DFT results

We ran DFT-r2SCAN on Ti3PdO (space group I4/mcm) and found that its elongation of the equilibrium shape is 1.08, its flatness of the equilibrium shape is 1, its share of the equilibrium shape on its main form of face is 32 %, its mean surface energy of the equilibrium shape is 2.023 J/m², its formation energy of a 5 nm particle is -1.197 eV per atom and its sphericity of the equilibrium shape is 0.98. We ran r2SCAN+rVV10 on the (111) SbBO3 surface (space group #15) and found that its semilocal electron affinity is 2.12 eV and its semilocal ionisation energy is 6.01 eV. We ran r2SCAN+rVV10 on zirconium tritelluride (space group #11) and found that its mean surface energy of the equilibrium shape is 0.33 J/m², its share of the equilibrium shape on its main form of face is 42 %, its flatness of the equilibrium shape is 1.66, its elongation of the equilibrium shape is 2.04, its sphericity of the equilibrium shape is 0.80 and its formation energy of a 5 nm particle is -0.736 eV per atom. We ran DFT-r2SCAN on V_{O}[0] in double perovskite IrLa2NaO6 and found that its change of the net moment by a vacancy is 0.00 μB. When Mg3HfRh4 (space group P4/mmm) is calculated with DFT-r2SCAN, the density is 9.00 g/cm³, the energy above competing phases is -7 meV/atom, the cohesive energy is 4.90 eV/atom and the states at Fermi level is 0.36 per eV per atom. We ran DFT-HSE06 on Bi2GeS4 (space group #160) and found that its calculated band gap is 0.59 eV. When ordered ZnGe0.5Si0.5N2 (space group #4) is calculated with DD-RSH-CAM with spin-orbit coupling, the calculated band gap is 4.80 eV. We ran DD-RSH-CAM with spin-orbit coupling on β-gallium(III) selenide and found that its calculated excess of the least direct gap over the band gap by DD-RSH-CAM is 0.00 eV. We ran DFT-r2SCAN on the (110) Ti12Sn3O32C surface (space group #5) (remark: perhaps lowered by a distortion) and found that its surface energy is 0.97 J/m². When As2SeS2 (space group #14) is calculated with r2SCAN+D4, the calculated excess of a free layer's least direct gap over its band gap is 0.03 eV, the depth of a free layer's highest filled level below the vacuum's is 5.87 eV, the step in the vacuum level across a free layer is 0.00 eV, the calculated excess of a free layer's band gap over the crystal's is 1.05 eV and the net moment of a free layer is 0 μB per nm². When BaCu2Se2 (space group Pnma) is calculated with DFT-HSE06, the calculated least direct gap is 1.69 eV and the calculated band gap with spin-orbit coupling is 1.64 eV. Experiment gives it an optical gap of 1.8 eV (roughly, at room temperature, by optical transmission and diffuse reflectance, on a polycrystal) and a band gap of 1.8 eV (powder, 295 K, diffuse reflectance). We ran DFT-r2SCAN on the (20-21) Pt2B surface (space group #194) and found that its work function is 5.35 eV. When AgTa2F12 (space group P-1) (double counting: following, kelvin: 600) is calculated with r2SCAN+DMFT at 600 K, the magnetic ions' share of the states at the poorer edge of the gap by DMFT, taken as 0 if there is no gap or a wide band sets it is 73 %. When H_{i} in SnPbTe2 (space group #123) is calculated with r2SCAN+rVV10, against HSE06's band edges, the formation energy of interstitial H⁺ at the valence-band top is 1.62 eV. When V_{Sr}[0] in Au2Sr (space group #74) is calculated with DFT (LDA), the change of the net moment by a vacancy is 0.00 μB. When SmMg2Si2 (space group P4/mmm) is calculated with DFT-r2SCAN, the shear modulus is 53 GPa and the Young's modulus is 127 GPa. We ran DFT-r2SCAN on Os2HfSc (space group #225) and found that its shear modulus is 104 GPa and its Young's modulus is 267 GPa. When Cu4Pd3Mn (space group #71) is calculated with DFT-r2SCAN, the shear modulus is 58 GPa and the Young's modulus is 155 GPa. When lanthanum silver oxysulfide (space group #129) is calculated with DD-RSH-CAM with spin-orbit coupling, the calculated excess of the least direct gap over the band gap by DD-RSH-CAM is 0.00 eV. When SnGa2MgN4 (space group #121) is calculated with r2SCAN+rVV10, the density is 5.62 g/cm³, the energy above competing phases is 43 meV/atom and the cohesive energy is 4.39 eV/atom. We ran r2SCAN+rVV10 on NiLa2P (space group #63) and found that its bulk modulus is 58 GPa. We ran DFT-r2SCAN on Tm3S2 (space group #166) and found that its formation energy is -1.78 eV per atom. When Nb3As (space group Pm-3n) is calculated with DFT-r2SCAN, the formation energy is -0.43 eV per atom. When ordered Ag5Sn0.125Si0.875O4 (space group #8) is calculated with r2SCANh, the net magnetic moment is 0.00 μB per atom. We ran r2SCAN+rVV10 on Na14AuCd (space group P4/mmm) and found that its density is 2.08 g/cm³, its energy above competing phases is 38 meV/atom, its cohesive energy is 1.33 eV/atom and its states at Fermi level is 0.40 per eV per atom. We ran DFT-r2SCAN on Mo2Ba3O7 (space group #139) and found that its formation energy is -2.69 eV per atom. When Zr8C4O (space group #115) is calculated with DFT-r2SCAN, the density is 6.40 g/cm³, the energy above competing phases is 73 meV/atom, the cohesive energy is 7.13 eV/atom and the states at Fermi level is 0.42 per eV per atom. We ran DFT-r2SCAN on the (100) surface of Li3BaGe2 (space group C2/m) and found that its adsorption energy of whole CH4 in r2SCAN is -0.13 eV. We ran r2SCAN+rVV10 on the (001) ReY3C3 surface (space group #63) and found that its work function is 3.45 eV. When the (11-22) ditantalum nitride surface (space group #162) is calculated with r2SCAN+rVV10, the surface energy is 3.33 J/m². We ran r2SCANh on spinel CdY2S4 (space group #227) and found that its volume is 25.4 Å³ per atom. When the (110) Bi2SnZn surface (space group #122) is calculated with DFT-r2SCAN, the surface energy is 0.41 J/m².